DFT results

## LiInSe2 in P-3m1
r²SCAN results
density: 5.34 g/cm³
energy above competing phases: 71 meV/atom
cohesive energy: 3.24 eV/atom
experiment: LiInSe2 (orthorhombic, Pna21): density 4.47 g/cm³

## CsCl-type AlSc
r²SCAN results
density: 3.12 g/cm³
energy above competing phases: 7 meV/atom
cohesive energy: 4.28 eV/atom
states at Fermi level: 0.36 per eV per atom

## LiCaF3 in Cmcm
r2SCAN+rVV10 results
formation energy: -3.79 eV/atom

## Cu3I2Cl in Cmc21
HSE06+D3 results
formation energy: -0.37 eV/atom

## elpasolite Cs2NaScF6 in Fm-3m
r²SCAN results
formation energy: -3.60 eV/atom

## NiLi5Sb2 in P-6m2
r²SCAN results
remark: the magnetic order is undecided
largest atomic moment: 0.36 μB
magnetisation: 0.03 T
size of the spin polarisation at Fermi level: 65 %
lead of parallel spins over the best other order: 0.0 meV per magnetic atom

## orthorhombic perovskite sodium metaantimonate
PBEsol results
volume: 11.4 Å³/atom
experiment: volume 11.21 Å³/atom (diffraction)

## KFe2OF5 in P4/mmm
r2SCAN+U fit to orders, Monte Carlo results
Néel temperature by the fit to orders: 461 K

## Rh2Ge3Te3 in R-3
r²SCAN results
formation energy: -0.42 eV/atom

## MgRb3H5 in I4/mcm
PBE results
magnetic moment: 0.00 μB/atom

## dimanganese nitride in P4/nmm
PBE results
formation energy: -0.21 eV/atom

## PbSiAs2 in I-42d
r²SCAN results
density: 6.34 g/cm³
energy above competing phases: 103 meV/atom
cohesive energy: 3.32 eV/atom

## MgLa2N in Cmcm
r²SCAN results
density: 5.21 g/cm³
cohesive energy: 4.40 eV/atom
states at Fermi level: 0.59 per eV per atom

## CdBaLi2As2 in P3m1
r2SCAN with spin-orbit coupling results
band gap with spin-orbit coupling in r2SCAN: 0.65 eV

## Nb3SiC in Cmcm
r²SCAN results
density: 7.35 g/cm³
energy above competing phases: -1 meV/atom
cohesive energy: 7.03 eV/atom
states at Fermi level: 0.44 per eV per atom

## Ni3Mg2P in R-3m
r²SCAN results
shear modulus: 79 GPa
Young's modulus: 201 GPa

## hexagonal WC in P-6m2
r²SCAN results
volume: 10.4 Å³/atom
experiment: volume 10.38 Å³/atom (300 K, diffraction)

## BiIn5AuAg2 in Ima2
r²SCAN results
bulk modulus: 61 GPa

## K2PdBrF3 in Pmc21
HSE06 results
computed band gap: 2.53 eV

## SCOC in I4/mmm
r2SCAN linear response, Monte Carlo results
Néel temperature by linear response: 202 K
experiment: Néel temperature 257 K (K2NiF4 type, single crystal, neutron diffraction)

## CuLiS in P4/nmm
r2SCAN+rVV10 results
formation energy: -0.83 eV/atom

## Au2As2O7 in Imm2
r²SCAN results
density: 5.99 g/cm³
energy above competing phases: 148 meV/atom
cohesive energy: 3.65 eV/atom

## Cs2PbMnF6 in Fm-3m
r2SCANh results
magnetic moment: 0.00 μB/atom

## chalcopyrite lithium gallium ditelluride, start: r²SCAN
GW (G0W0 from r2SCAN) results
computed band gap: 2.95 eV
experiment: band gap 2.41 eV (chalcopyrite, single crystal, 298 K)

## magnesium fluorozirconate in P42/m
DD-r2SCANH with spin-orbit coupling results
computed band gap: 11.60 eV

## Fe2SbO6 in Cm
r²SCAN results
formation energy: -1.51 eV/atom

## WNa3N3 in Cmc21
r²SCAN results
formation energy: -0.60 eV/atom
experiment: WNa3N3 (Cc): formation enthalpy -358.7 kJ/mol, or -0.5311 eV/atom (high-temperature calorimetry)

## CaF2 in Fm-3m
HSE06 results
formation energy: -4.08 eV/atom
experiment: formation enthalpy -1219.6 kJ/mol

## MnSrO2 in P3121
r2SCAN+U results
magnetic moment: 0.00 μB/atom

## Na3NbO8 in I-42m
r²SCAN results
volume: 12.2 Å³/atom

## V4Co2O13 in C2/m, temperature: 1200
PET-MAD corrected by r2SCAN+U results
mean linear thermal expansion from 300 K to 1200 K in dynamics under a potential corrected by DFT: 5.7 10⁻⁶/K
largest less least expansion among the cell's axes, from 300 K to 1200 K, in dynamics under a potential corrected by DFT: 7.7 10⁻⁶/K
size of the mean linear thermal expansion from 300 to 1200 K: 5.7 10⁻⁶/K

## tungsten(IV) chloride in C2/m
r2SCAN+rVV10 results
volume: 23.0 Å³/atom